First-principles data

With HSE06+D3(BJ), we obtain for an InGa₂Al₂As₅(11-20) slab (#160) (film thickness 8.2 Å) a conduction band minimum below the vacuum level of 3.75 eV.
Calculations on the (110) surface of ZnCdO2 (P4/mmm) (4.5 Å film) with r²SCAN yield a VBM depth below vacuum of 4.75 eV.
With GGA-PBE, we obtain for Sc₇InN₈ (#12) a lattice constant a of 11.12 angstrom, a lattice parameter b of 6.415 angstrom and a c of 5.558 angstrom.
Calculations on P substituting for S in Hf2S (P63/mmc) (1 in 8) with MACE-MPA-0 (machine-learned potential) yield a substitution energy E_sub of 0.66 eV.
With PET-OMat-S (machine-learned potential), we obtain for Sc₂AlN₃ (#71) an E_form of -1.64 eV/atom.
With r²SCAN, we obtain for a C54 titanium disilicide(100) slab (film thickness 6.0 Å) (remark: doubtful: it includes the strain energy of another functional's geometry) an E_surf of 2.21 J/m^2.
Calculations on Fe₃Pt₂Ni₃ (#115) with MACE-MPA-0 (machine-learned potential) yield a shear modulus (VRH average) of 90.97 GPa, an E_Hill of 237.8 GPa, an elastic constant C11 of 287.0 GPa, an elastic constant C12 of 172.8 GPa, an elastic constant C13 of 164.6 GPa and an elastic constant C33 of 269.1 GPa.
With GGA-PBE, we obtain for NiTi₂ (#225) (remark: doubtful) a mean Fermi speed of 2.030 10⁵ m/s.
Calculations on TiVGe₄ (#22) with GGA-PBE yield a density of electronic states g(E) within roughly 0.4 eV on either side of the Fermi level of 0.477 states/eV per atom.
Calculations on InGa₄As₃Sb₂ (#8) with GGA-PBEsol yield an E_form of -0.20 eV/atom.
Calculations on HfZrTi₂N₄ (#139) with WC yield a density of electronic states g(E) within roughly 0.4 eV on either side of the Fermi level of 0.408 states/eV per atom.
Calculations on the (100) surface of SnPbGe2 (Pmn21) (6.6 Å film) with r2SCAN+D3(BJ) (remark: doubtful: it includes the strain energy of another functional's geometry) yield an E_surf of 0.81 J/m^2.
With GGA-PBEsol, we obtain for In_Sn in stannite-type CZTSe (substituted fraction x = 1/4) a lattice constant a of 5.650 angstrom, a c of 11.36 angstrom, a mean dopant–neighbour distance over the 4 closest atoms of 2.590 angstrom and a change in cell volume per atom of -0.248 %.
Calculations on Sb_Te (site 1 of 3) in Cd₅Hg₂SeTe₆ (#44) (substituted fraction x = 1/12) with GGA-PBE yield a substitution energy E_sub of 1.39 eV.
Calculations on a (100) slab of NaZnSb (sodium zinc antimonide) (t ≈ 11 Å, outermost Na atoms replaced with In) with r²SCAN yield a density of electronic states g(E) within roughly 0.2 eV on either side of the Fermi level of 0.219 states/eV per atom.
With HSE06@PBE, we obtain for ilmenite-type MgGeO3 (R-3) a calculated lowest direct bandgap of 5.463 eV. In experiments on MgGeO3 (Pbca), the optical gap is 5.68 eV (polycrystal, 295 K, diffuse reflectance).
With GGA-PBEsol, we obtain for neutral V_Co (site 1 of 2) in Co₃NiSi₈ (#12) (36 atoms/cell) an average nearest-neighbor outward relaxation at the defect site of -0.069 angstrom and a largest atomic shift in the host crystal of 0.126 angstrom.
Calculations on the (0001) facet of In (indium) (#194) (film thickness 13.8 Å) with PET-OMAD-S (machine-learned potential) yield an E_surf of 0.39 J/m^2. As measured, In (I4/mmm) has a mean surface energy of 0.63 J/m² (generally measured just below the melting point).
Calculations on a Co₂CuAl(001) slab (#15) (film thickness 4.1 Å) with EAM (force field) yield an E_surf of 1.57 J/m^2.
With PET-OMat-S (machine-learned potential), we obtain for an YNbPd(110) slab (#107) (film thickness 6.8 Å) an E_surf of 1.02 J/m^2.
Calculations on NaBi (P4/mmm) with GGA-PBE yield a density of electronic states g(E) within roughly 0.4 eV on either side of the Fermi level of 0.395 states/eV per atom.
Calculations on InGaN₂ (#8) with GFN1-xTB (tight binding) yield a cell volume per atom of 14.9 A^3/atom.
With PET-MAD-S 1.6 (machine-learned potential), we obtain for the (11-20) surface of TiNbAlC (P-3m1) (7.7 Å film) an E_surf of 2.64 J/m^2.
Calculations on a neutral N vacancy (site 3 of 4) in Ge3Si3N8 (Imm2) (28-atom cell) with LDA (remark: doubtful) yield a cell spin magnetic moment of 0.004 μ_B and a largest single-site spin moment (m_max) of 0.000 μ_B.